Calculated properties

Calculations on Ca3 Pb1 [Pm3̄m, no. 221] (+1% biaxial strain in the (110) plane) with r2SCAN yield a volume of 32.7 Å³/atom. Calculations on Al2 In1 N6 Sc3 [C2, no. 5] with LDA yield a volume of 10.2 Å³/atom. With PBE, we obtain for Ba2 Fe1 Nb1 O6 [P4/mmm, no. 123] (+3% biaxial strain in the (001) plane) a volume of 14.2 Å³/atom. In the lab, Co1 S1 (P63/mmc) at ambient pressure shows a volume of 12.66 Å³/atom (diffraction). Calculations on Co1 S1 [P6₃/mmc, no. 194] (at 2 GPa) with PBEsol yield a volume of 11.8 Å³/atom. With PBEsol, we obtain for ScInAlN3 [Cm] (-3.6% biaxial strain in the (001) plane) a volume of 12.7 Å³/atom. With PBEsol, we obtain for N2 Nb1 Ta1 [P3m1, no. 156] a volume of 12.8 Å³/atom. With r²SCAN+rVV10, we obtain for Sn2Si5Ge7 [Imm2] (Imm2 order with 48% unlike pairs) a volume of 23.0 Å³/atom. With rev-vdW-DF2, we obtain for Mo3 O12 W1 [Pm, no. 6] (+1.2% uniaxial strain along [100]) a volume of 12.8 Å³/atom. Calculations on Mo1 W1 [Cmmm, no. 65] (+0.8% biaxial strain in the (100) plane) with PBEsol yield a volume of 15.7 Å³/atom. Calculations on Al1 Ga1 In2 S6 [P6̄m2, no. 187] with PBE+D3(BJ) yield a volume of 21.1 Å³/atom. Calculations on Be1 Cd1 Se2 Te2 Zn2 [Cmm2, no. 35] with r2SCAN yield a volume of 25.5 Å³/atom. When MoS2 (R3m) is measured, the volume is 17.61 Å³/atom (diffraction). Calculations on 3R-MoS2 [R3m] with LDA yield a volume of 16.9 Å³/atom. When SiC (F-43m) is measured, the volume is 10.35 Å³/atom (diffraction). Calculations on 3C-SiC [F-43m] with AM05 yield a volume of 10.4 Å³/atom. With EAM (force field), we obtain for Au1 Pt1 [P6̄m2, no. 187] a volume of 17.1 Å³/atom. In the lab, Ag1 Cr1 S2 (R3m) shows a volume of 18.11 Å³/atom (diffraction). Calculations on Ag1 Cr1 S2 [R3m, no. 160] with PW91 yield a volume of 18.6 Å³/atom. As measured, SnS (Fm-3m) has a volume of 24.39 Å³/atom (diffraction). Calculations on rock-salt SnS with PBEsol yield a volume of 23.7 Å³/atom. With r2SCAN, we obtain for Cd1 In4 O8 Zn1 [F4̄3m, no. 216] (+0.75% uniaxial strain along [001]) a volume of 13.4 Å³/atom. With EAM (force field), we obtain for Cu1 Ni1 [Cmmm, no. 65] a volume of 11.9 Å³/atom. Calculations on Au1 In2 Ni3 [P6̄m2, no. 187] with PBE yield a volume of 17.2 Å³/atom. Calculations on WPb2 [P6222] with PET-OMat-S (machine-learned potential) yield a volume of 22.6 Å³/atom. With MACE-MPA-0 (machine-learned potential), we obtain for TaMo7 [C2/m] a volume of 16.0 Å³/atom. Calculations on Hf3 N5 Ti2 [I4/mmm, no. 139] with PBEsol yield a volume of 10.7 Å³/atom. Experiment gives Cu (Fm-3m) a volume of 11.60 Å³/atom (diffraction). Calculations on face-centered cubic Cu with optB86b-vdW yield a volume of 11.7 Å³/atom. With WC, we obtain for Ruddlesden-Popper Sr₂ZrO₄ [I4/mmm, no. 139] (-0.8% uniaxial strain along [001]) a volume of 15.3 Å³/atom. Calculations on Al1 Au1 Ga1 Sb3 [Imm2, no. 44] with PW91 yield a volume of 30.6 Å³/atom. Calculations on Hf2 O8 Ti1 Zr1 [P4̄2m, no. 111] (-1.2% biaxial strain in the (001) plane) with PW91 yield a volume of 10.9 Å³/atom. Calculations on InGa2P3 [I-4m2] (-1.2% uniaxial strain along [100]) with r2SCAN yield a volume of 21.9 Å³/atom. As measured, Co (Fm-3m) has a volume of 11.13 Å³/atom (291 K, diffraction). Calculations on Co [Fm-3m] (spins ferromagnetic) with PBEsol yield a volume of 10.4 Å³/atom. With PBE+U, we obtain for Cu1 Gd3 S7 Si1 [P6₃, no. 173] a volume of 20.8 Å³/atom. Calculations on Al2 N5 Sc3 [C2/m, no. 12] (-4.5% biaxial strain in the (100) plane) with PBEsol yield a volume of 9.5 Å³/atom. Calculations on Mg2Zn3O5 [R-3m] with PBE yield a volume of 10.0 Å³/atom. With PBEsol, we obtain for SnTiC2 [R-3m] (at 1.5 GPa) a volume of 11.5 Å³/atom.